La<sub>2</sub>MgO<sub>6</sub>Sn [R-3, #148] by HSE06+BSE => refractive index at 589 nm with excitons 2.110
HfO2 [Pbcn], -0.75% uniaxial strain along [001] by G0W0+BSE => refractive index at 589 nm with excitons 2.140; vs measured: unstrained HfO2 (phase not stated): refractive index 1.95 (infrared)
AuO<sub>2</sub>Sc [R-3m, #166] by G0W0+BSE => refractive index at 589 nm with excitons 2.897
orthorhombic AgCNS, +3% (001) biaxial strain by HSE06+BSE => refractive index at 589 nm with excitons 2.136
Pb2HfTiO6 [I4/mmm] by HSE06+BSE => refractive index at 589 nm with excitons 2.684
ordered Ba<sub>0.75</sub>Sr<sub>0.25</sub>O [Cmmm, #65] by HSE06+BSE => refractive index at 589 nm with excitons 2.087
magnesium zirconate [R-3c, #167] by HSE06+BSE => refractive index at 589 nm with excitons 2.135
α-Ga2O3 [R-3c], +0.75% shear strain between [0001] and [11-20] by HSE06+BSE => refractive index at 589 nm with excitons 2.088; vs measured: Ga2O3 (R-3c): refractive index 2.01 (film, 269 nm, at 633 nm, spectroscopic ellipsometry)